First-principles data

orthorhombic lanthanum gallate (space group Pnma, no. 62), +3.6% shear strain between [100] and [010]
functional: GGA-PBEsol
low-frequency dielectric constant: 27.3
experiment: unstrained LaGaO3 (Pnma): static permittivity 26 (low-frequency dielectric measurement)